Computed values

With r2SCAN+U, we obtain for rhombohedral Ni12Fe11TiO32 (space group R-3m) a volume per atom of 10 Å^3/atom.
With r2SCAN meta-GGA, we obtain for NaPaO3 (space group Im-3) a ρ of 6.77 g/cm3, a decomposition energy (negative if stable) of 21 meV/atom and a cohesive energy E_c of 6.49 eV atom⁻¹.
With HSE06 hybrid DFT, we obtain for monoclinic mercuric bromoiodide (space group P21) a computed smallest valence-to-conduction band separation at the same k-point of 3.03 eV. Experiment gives HgIBr (alloy, Cmc21) a band gap of 2.7 eV (approximate absorption edge from UV-vis diffuse reflectance).
Calculations on tetragonal K2CoVF6 (space group I4/mmm) with r2SCAN+rVV10 yield a formation energy from the elements of -2.9 eV atom⁻¹.
With r2SCAN meta-GGA, we obtain for tetragonal Cs2KPbF5 (space group I4mm) a volume per atom of 23 Å^3/atom.
Calculations on trigonal V2Te2I (space group P3m1) with r2SCAN+rVV10 yield a formation energy from the elements of -0.5 eV atom⁻¹.
Calculations on Cd2Hf3O8 (space group C2/m) with r2SCANh yield a formation energy from the elements of -2.9 eV atom⁻¹.
Calculations on rhombohedral Tb2(O2)3 (space group R-3c) with HSE06 hybrid DFT (remark: 4f levels left out) yield a computed bandgap of 5.7 eV.
With r2SCAN meta-GGA, we obtain for β-NaFeO2-type lithium indium disulfide a bulk modulus B_0 of 40 GPa.
Calculations on rhombohedral BaPb3 (space group R-3m) with r2SCAN meta-GGA yield a formation energy from the elements of -0.5 eV atom⁻¹. When it is measured, the formation enthalpy is -176 kJ/mol.
Calculations on tetragonal Eu2OsH6 (space group I4/mmm) with r2SCAN meta-GGA yield a formation energy from the elements of -0.5 eV atom⁻¹.
Calculations on orthorhombic HfMnNi2Be2 (space group Cmmm) with r2SCAN meta-GGA yield a formation energy from the elements of -0.3 eV atom⁻¹.
Calculations on hexagonal ZrZn2 (space group P63/mmc) with r2SCAN meta-GGA yield a volume per atom of 17 Å^3/atom. In experiments on ZrZn2 (Fd-3m), the volume is 16.86 Å³/atom (diffraction).
With r2SCAN meta-GGA, we obtain for cubic beryllium aluminium oxide (space group Fd-3m) a ρ of 3.71 g/cm3 and a cohesive energy E_c of 6.37 eV atom⁻¹. When BeAl2O4 (Pnma) is measured, the density is 3.7 g/cm³.
Calculations on Nb6RhSn (space group F4132) with DFT (PBE) yield a formation energy from the elements of -0.2 eV atom⁻¹.
With r2SCAN meta-GGA, we obtain for BaMnSbF (space group P4/nmm) a site magnetic moment (max.) of 4.19 Bohr magnetons, a saturation magnetisation μ_0M_s of 0.00 T and an energy of the lowest non-ferromagnetic order relative to the ferromagnetic state of -318 meV per magnetic atom. In experiments on BaMnSbF (P4/nmm), the ordered moment is 3.66 μB (tetragonal ZrCuSiAs-type, for Mn, 4 K, neutron powder diffraction).